Computed values

Compound & Space group & Case & Functional & Remark & Result & experiment \\
\hline
tetragonal YSi2NbO8 & I-4m2 & - & r2SCAN & - & lowest optical phonon frequency at Γ (imaginary shown as negative) 117.4 cm^-1; mean phonon thermal conductivity κ_ph at a temperature of 300 K 13.21 W/mK; κ_ph(300 K) perpendicular to the c axis 12.49 W/mK; lattice thermal conductivity parallel to c (300 K) 14.63 W/mK; mean κ_lat of the monoisotopic crystal at T = 300 K 13.23 W/mK & - \\
orthorhombic Hg3SSe2 & Imm2 & - & PBEsol & - & mean atomic volume 27.6 Å³/atom & - \\
trirutile ZnTa2O6 & - & +3% uniaxial strain along [001] & r2SCAN & - & static relative permittivity 45.3 & unstrained ZnTa2O6 (Pbcn): static permittivity 37.6 (ceramic, microwave frequency) \\
monoclinic Ca6S5 & C2/m & - & r2SCAN+D4 & doubtful & m_e* 0.59 m₀ & - \\
cubic RuIr7 & Fm-3m & - & r2SCAN & doubtful & D(E) averaged from about 0.2 eV below to about 0.2 eV above E_F 0.920 states/eV per atom & - \\
orthorhombic Hf2Ti2CN3 & Pmmm & - & PET-OMAD-S (machine-learned potential) & - & E_form -1.72 eV atom⁻¹ & - \\
tetragonal WRu2In & P4/mmm & - & vdW-DF3-opt1 & - & mean atomic volume 15.6 Å³/atom & - \\
monoclinic As4O5 & P2_1/m & - & PBEsol+D3(BJ) & - & calculated electronic band gap 1.73 eV & - \\
monoclinic Y6C3Se2S & C2/m & at 4.5 GPa & r2SCAN+SOC & - & mean atomic volume 19.1 Å³/atom & - \\
tetragonal CsMg2Cd2P3 & P4mm & - & AK13 & - & calculated electronic band gap 1.90 eV & - \\
orthorhombic MgSnO3 & Imma & - & r2SCAN & - & ρ_calc 5.591 g cm⁻³; average nearest-neighbor distance 2.016 Å; length of lattice vector a 5.582 Å; lattice parameter b 7.813 Å; cell parameter along the c axis 5.203 Å; average distance between Mg and its 5 nearest neighbours 2.125 Å & - \\
tetragonal Zr4Ti4SiGe3 & I4mm & - & PBEsol & - & longitudinal wave velocity of the polycrystalline aggregate 5.911 km/s; S-wave velocity of the polycrystalline material 3.127 km/s; θ_D from the mean sound velocity 400.7 K & - \\
monoclinic Ag2Al & P2_1/m & - & HSE06 & - & E_form -0.07 eV atom⁻¹ & - \\
rhombohedral Na3MnH6 & R-3 & - & PBEsol & - & mean atomic volume 10.5 Å³/atom & - \\
body-centered cubic Mo & - & -0.8% biaxial strain in the (110) plane & LDA & - & D(E) averaged from about 0.2 eV below to about 0.2 eV above E_F 0.599 states/eV per atom; mean Fermi velocity ⟨v_F⟩ 8.285 10⁵ m/s; E_strain 3.074 meV atom⁻¹; mean in-plane stress σ_∥ (positive = tensile) -4.124 GPa & - \\
tetragonal NaCd2AlS4 & I-42m & on the lattice of NaMg2AlS4 & r2SCAN & - & average nearest-neighbor distance 2.350 Å; average distance from the Cd site to its 4 nearest neighbors 2.512 Å & - \\
monoclinic Bi2OSe2 & C2/m & - & HSE06+D3(BJ) & - & calculated electronic band gap 1.27 eV & - \\
trigonal Zr2VC3 & P-3m1 & on the lattice of Ta2VC3 & WC & - & D(E) averaged from about 0.2 eV below to about 0.2 eV above E_F 0.380 states/eV per atom & - \\
tetragonal BaCa4Cd & P4/mmm & -3% biaxial strain in the (001) plane & AM05 & doubtful & E_strain 5.911 meV atom⁻¹ & - \\
La2OSe2 & Ibam & - & MACE-MPA-0 (machine-learned potential) & - & shear modulus (VRH average) 27.22 GPa; Young's modulus E in the Hill approximation 72.59 GPa; VRH Poisson's ratio 0.333; longitudinal wave velocity of the polycrystalline aggregate 4.202 km/s; S-wave velocity of the polycrystalline material 2.101 km/s; θ_D from the mean sound velocity 242.2 K & - \\
cubic Cu3PSe4 & P-43m & - & SCAN & - & calculated electronic band gap 0.00 eV & Cu3PSe4 (Pmn21): band gap 1.35 eV (optical band gap) \\
orthorhombic BaSi2 & Pnma & +0.5% uniaxial strain along [001] & r2SCAN & - & E_strain 0.115 meV atom⁻¹; uniaxial tensile stress (negative in compression) 0.241 GPa & - \\
monoclinic Li3GaP2O8 & C2/m & - & MACE-MPA-0 (machine-learned potential) & without LO-TO splitting & highest optical phonon frequency at Γ 1101 cm^-1 & - \\
cubic ScRhCuSi & F-43m & - & PBEsol & - & D(E) averaged from about 0.2 eV below to about 0.2 eV above E_F 0.523 states/eV per atom; mean Fermi velocity ⟨v_F⟩ 4.356 10⁵ m/s; direction-averaged ω_p 4.417 eV; ρ_0λ averaged over transport directions 11.56 10⁻¹⁶ Ω m² & - \\
trigonal In3Al3Sb2As4 & P3m1 & -3% biaxial strain in the (11-20) plane & HSE06 & without LO-TO splitting & highest optical phonon frequency at Γ 390 cm^-1 & - \\
rhombohedral CaCuF6 & R-3 & +0.8% biaxial strain in the (0001) plane & WC & - & net magnetic moment μ 0.12 μB/atom & - \\
CaLuRh2 & P4/mmm & - & PBEsol & - & electron-phonon resistivity at 300 K 3.5 μΩ·cm & - \\
orthorhombic BaAg2SnS4 & I222 & -3.6% uniaxial strain along [010], other dimensions held & evGW@r2SCAN & - & calculated electronic band gap 1.65 eV & unstrained BaAg2SnS4 (orthorhombic, I222): band gap 1.77 eV (single crystal) \\
orthorhombic SrMgPtSi2 & F222 & - & PBEsol & - & mean atomic volume 18.9 Å³/atom & - \\
tetragonal W3NbSi8 & P4/mmm & - & r2SCAN & - & phonon resistivity ρ_ph perpendicular to c at T = 300 K 16.62 μΩ·cm; ρ_ph(300 K) along c 38.27 μΩ·cm; total EPC strength λ 0.205; electronic MFP λ_e (T = 300 K) 17.09 nm & - \\
tolovkite (IrSbS) & - & - & r2SCAN+D3(BJ) & - & lowest optical phonon frequency at Γ (imaginary shown as negative) 111.0 cm^-1; mean high-frequency relative permittivity 14.42; directionally averaged long-wavelength refractive index 3.798; linear birefringence (e-ray index minus o-ray index) 0.000 & - \\
monoclinic Li2CdSnTeSe3 & Cm & - & PBEsol & - & bulk modulus 32 GPa & - \\